compound, symmetry, lab value, method, result
Cs5Sr2As3, No. 139, -, WC, computed band gap 0.38 eV
hcp Ta, No. 194, Ta (P-421m): volume 18.41 Å³/atom (diffraction), LDA, volume 17.7 Å³ per atom